First-principles data

With DFT-PBE, we obtain for an ultrathin sheet of plumbous oxide (PbO) a ⟨d_NN⟩ of 2.349 Å, a z_max − z_min of the atomic positions of 2.380 Å, a unit-cell parameter a of 4.051 Å and an average distance from the Pb site to its 4 nearest neighbors of 2.349 Å. Calculations on Ni₃Fe in R-3m, no. 166 with DFT-PBE yield a total magnetic moment per atom of 1.08 Bohr magnetons per atom. Experiment gives Fe0.25Ni0.75 (Pm-3m) a saturation moment per atom of 1.22 μB (single crystal, 300 K, atomically ordered, volume magnetization). Calculations on ScAu₂ in I4/mmm, no. 139 with PBEsol+SOC yield a N(E) within ~0.2 eV of E_F of 0.366 states/eV per atom and a Fermi velocity averaged over the Fermi surface of 5.477 10⁵ m/s. With DFT-PBE, we obtain for Cr₃P in I-42m, no. 121 (biaxially strained by -3% in the (110) plane) a N(E) within ~0.4 eV of E_F of 0.975 states/eV per atom and an average in-plane stress (σ_xx + σ_yy)/2 (tensile > 0) of -15.96 GPa. With LAK, we obtain for MgSnSi₂O₇ in C2, no. 5 a m_e* of 0.45 m_e. Calculations on CaMn₂S₃ in P-3m1, no. 164 with PET-OMat-S (machine-learned potential) yield a lowest zone-centre optic mode frequency (negative when imaginary) of 92.75 1/cm. With PET-OMat-S (machine-learned potential), we obtain for MnRhSb₆ in C2/m, no. 12 a G_VRH of 41.75 GPa, a Young's modulus E in the Hill approximation of 101.8 GPa, a Poisson's ratio (Hill) of 0.219, a polycrystalline longitudinal elastic wave velocity v_l of 4.030 km s⁻¹, a polycrystalline transverse sound velocity of 2.416 km s⁻¹ and a Debye temperature from elastic constants of 269.4 K. Calculations on IrRh2Co3 in Cm with DFT (r2SCAN) yield a total magnetic moment per atom of 1.28 Bohr magnetons per atom. With DFT-PBE, we obtain for Au₂ScGaO₄ in P-3m1, no. 164 a K_0 of 141 GPa. Calculations on Sn₇Si₃ in Imm2, no. 44 with DFT-PBEsol yield a unit-cell parameter a of 3.811 Å, a cell parameter along the b axis of 5.689 Å, a cell length c of 22.09 Å, a theoretical density of 6.348 g/cm³, a ⟨d_NN⟩ of 2.757 Å and a minimum first-shell coordination distance d_min of Sn of 2.718 Å. Calculations on a sheet of NbO2 with SevenNet-0 (machine-learned potential) yield an average in-plane Young's modulus of the sheet of 109.6 N/m. With DFT-PBEsol, we obtain for Ge5Si3 in Pmm2 (+0.75% uniaxial strain along [100]) an E_strained − E_unstrained of 0.518 meV/atom and a σ_uniaxial (tensile > 0) of 1.028 GPa. Calculations on TaWS₂Se₂ in P3m1, no. 156 with PBE+D3(BJ) yield a volume per atom of 19.3 Å3/atom. With DFT-PBE, we obtain for TaSi₃C₂Ge₂ in P3m1, no. 156 a volume per atom of 15.1 Å3/atom. Calculations on BiRuO3 in R3c (+1.5% biaxial strain in the (0001) plane) with MACE-MPA-0 (machine-learned potential) yield a volume per atom of 12.9 Å3/atom. Calculations on CdSnO3 in C2/m (-3% biaxial strain in the (001) plane, other dimensions held) with HSE06@PBE yield a calculated band gap of 2.27 eV. Measurements on unstrained CdSnO3 (Pnma) find a band gap of 3.0 eV (powder). Calculations on NaBaHfBiO₆ in F-43m, no. 216 with PET-OMat-S (machine-learned potential) yield a volume per atom of 14.8 Å3/atom. Calculations on La-123 (LaBCO) (biaxially strained by -2% in the (001) plane) with DFT (r2SCAN) yield a unit-cell parameter a of 3.803 Å, a cell parameter along the b axis of 3.847 Å, a cell length c of 11.96 Å, a theoretical density of 6.797 g/cm³, a ⟨d_NN⟩ of 2.078 Å and a minimum first-shell coordination distance d_min of La of 2.488 Å. As measured, Ba2LaCu3O7 (Pmmm) has a = 3.897, b = 3.934, c = 11.791 Å (X-ray powder diffraction, on the paper's own axes). With DFT-PBE, we obtain for Y₆Co₅In₂Ga₁₅ in C2/m, no. 12 a heat of formation of -0.45 eV/atom. Calculations on Ga₂SeS in P-6m2, no. 187 (pressure: 3 GPa) with DFT (LDA) yield a volume per atom of 20.5 Å3/atom. Calculations on silver indium tungsten oxide (AgInW₂O₈) in I-4, no. 82 with HSE06@PBE yield a calculated direct band gap of 2.620 eV. Experimentally, AgInW2O8 (P2/c) has a band gap of 3.12 eV (nanostructure, UV-vis diffuse reflectance). With HSE06@PBE, we obtain for Ga₅AlN₂P₄ in Cm, no. 8 (-3% strain along [010], no Poisson relaxation) a calculated band gap of 0.97 eV. With DFT (r2SCAN), we obtain for CuRuRhNiAl₄ in Pmm2, no. 25 a volume per atom of 12.8 Å3/atom. With DFT-PBEsol, we obtain for Fe₃Co₃Pt₂ in Pmmm, no. 47 (+2.25% uniaxial strain parallel to [100]) a total magnetic moment per atom of 1.76 Bohr magnetons per atom. With DFT-PBEsol, we obtain for TiGeSi in Fdd2, no. 43 (biaxially strained by +1.6% in the (001) plane) a N(E) within ~0.2 eV of E_F of 0.376 states/eV per atom, an E_strained − E_unstrained of 8.485 meV/atom and an average in-plane stress (σ_xx + σ_yy)/2 (tensile > 0) of 6.112 GPa. Calculations on BiVO₃ in R3m, no. 160 with DFT-PBE yield a total magnetic moment per atom of 0.40 Bohr magnetons per atom. With DFT (LDA), we obtain for lithium iodide (LiI) in I4/mmm, no. 139 a lowest zone-centre optic mode frequency (negative when imaginary) of 44.85 1/cm. Calculations on NaSn₃ in Pm-3m, no. 221 with DFT-PBEsol (remark: without LO-TO splitting) yield a highest optical phonon frequency at Γ of 173 1/cm. With DFT-PBEsol, we obtain for InGa2Sb3 in P63mc a volume per atom of 30.5 Å3/atom. Calculations on antiperovskite Sc₃BPb (+1.5% [110]/[001] shear strain) with WC yield a calculated band gap of 0.00 eV. With DFT-PBEsol, we obtain for YSc3O6 in R3 (+1.6% uniaxial strain along [0001]) an E_strained − E_unstrained of 1.376 meV/atom and a σ_uniaxial (tensile > 0) of 2.499 GPa. Calculations on cobalt(II,III) sulfide (Co₃S₄) in Fd-3m, no. 227 (biaxially strained by +1.5% in the (001) plane) with DFT-PBEsol yield a theoretical density of 5.221 g/cm³, a ⟨d_NN⟩ of 2.139 Å, a minimum first-shell coordination distance d_min of Co of 2.104 Å, a distance from cobalt to the furthest atom in its first coordination sphere of 2.240 Å and a strain perpendicular to the (001) plane of -1.578 %. When unstrained Co3S4 (linnaeite, Fd-3m) is measured, the density is 4.8 g/cm³.